## CoAg2 (P-3m1), on the lattice of CoCu2
revPBE results
density of states within about 0.2 eV of the Fermi energy: 0.726 states/eV per atom
average band velocity magnitude at E_F: 4.092 10⁵ m/s
spin polarization around the Fermi energy: -59.85 %
largest atomic spin magnetic moment: 1.329 μ_B

## Li2InPb (Fm-3m), +3% biaxial (001) strain at constant perpendicular cell length
r2SCAN results
remark: doubtful: the k-mesh, or the interpolation on it, may be too coarse
density of states within about 0.2 eV of the Fermi energy: 0.337 states/eV per atom
average band velocity magnitude at E_F: 11.48 10⁵ m/s

## Pd2Ni2SiGe3 (Pm), -3% biaxial strain in the (001) plane
PBEsol results
density of states within about 0.2 eV of the Fermi energy: 0.326 states/eV per atom
strain energy E_s: 17.95 meV/atom
average of the two in-plane principal stresses (tension taken as positive): -6.736 GPa

## HfSn (Pm-3m)
WC results
density of states within about 0.2 eV of the Fermi energy: 1.306 states/eV per atom
average band velocity magnitude at E_F: 3.709 10⁵ m/s

## Sn3Ge3Si4 (Imm2), +0.75% uniaxial strain along [010]
LDA results
remark: doubtful
density of states within about 0.2 eV of the Fermi energy: 0.062 states/eV per atom

## CuMo (Cmmm), on the lattice of TiMo
PBE results
density of states within about 0.2 eV of the Fermi energy: 1.111 states/eV per atom
average band velocity magnitude at E_F: 4.019 10⁵ m/s

## CaSbO3 (Pm-3m), using the SrSbO3 cell parameters
r2SCAN results
density of states within about 0.2 eV of the Fermi energy: 0.131 states/eV per atom

## Ru3Rh2 (C2/m), under +4.5% shear between [001] and [010]
PBE results
density of states within about 0.2 eV of the Fermi energy: 1.032 states/eV per atom
strain energy E_s: 12.23 meV/atom
tangential stress: 6.320 GPa

## MoReSe4 (P-6m2)
PBE results
density of states within about 0.2 eV of the Fermi energy: 0.558 states/eV per atom

## Fe4Co3Ni (P4/mmm)
r2SCAN+rVV10 results
density of states within about 0.2 eV of the Fermi energy: 0.723 states/eV per atom
spin polarization around the Fermi energy: -63.51 %
largest atomic spin magnetic moment: 3.112 μ_B

## ordered PbTe0.5S0.5 (Imma), using the In2TeS cell parameters
LDA results
density of states within about 0.2 eV of the Fermi energy: 0.287 states/eV per atom

## Ti2Ru2CN (I-4m2)
PBE results
density of states within about 0.2 eV of the Fermi energy: 0.713 states/eV per atom

## VNbCP (P-6m2)
PBE results
density of states within about 0.2 eV of the Fermi energy: 0.395 states/eV per atom

## InGaO3 (R3m)
vdW-DF-C09 results
remark: doubtful
density of states within about 0.2 eV of the Fermi energy: 0.110 states/eV per atom

## rock-salt YSb (Fm-3m)
PBEsol results
density of states within about 0.2 eV of the Fermi energy: 0.149 states/eV per atom
T_m: 2189 K
average band velocity magnitude at E_F: 7.427 10⁵ m/s
expt.: melting point = 2583 K (congruent melting)

## AgCuPdSn (R3m), at 12 GPa
PBEsol results
density of states within about 0.2 eV of the Fermi energy: 0.309 states/eV per atom